First-principles data

DFT-PBE predicts that the Ho-Mn-Fe compound Ho6Mn8Fe15 (Fm-3m) has a cell parameter a of 11.91 Å.

SevenNet-0 (machine-learned potential) predicts that magnesium zinc oxide (MgZn5O6) (Cm) (-2.4% (001) biaxial strain) has a V/N of 12.1 A^3/atom.

SevenNet-0 (machine-learned potential) predicts that 21R-SiC (-0.75% strain applied along the [0001] axis) has a V/N of 10.4 A^3/atom. Measurements on unstrained SiC (P3m1) find a volume of 10.35 Å³/atom (diffraction).

DFT-PBE predicts that ordered In0.5Ga1.5O3 (Cm) (-3% strain applied along the [100] axis) has an electron band mass of 0.20 m_e.

DFT-PBE predicts that scandium indium nitride (Sc5In2N7) (R-3m) has a calculated smallest direct gap of 1.000 eV.

DFT-PBEsol predicts that zirconium niobium palladium silicide (ZrNb2PdSi4) (Pm) has a density of states N(E) averaged over approximately E_F ± 0.2 eV of 0.450 states/eV per atom.

DFT-r2SCAN predicts that ordered W0.5Mo0.5 (Ama2) (-0.8% (010) biaxial strain) has a cell parameter a of 5.020 Å, a cell parameter along the b axis of 7.181 Å, a cell length c of 7.072 Å, a crystallographic density D_x of 14.58 g/cm^3, an average nearest-neighbor distance of 2.585 Å and a shortest W–neighbor distance in the first coordination shell of 2.510 Å.

DFT-HSE06 predicts that tantalum oxide (Ta2O5) (Cm) has a calculated bandgap energy of 4.58 eV. In experiments on Ta2O5 (phase not stated), the band gap is 3.9 eV.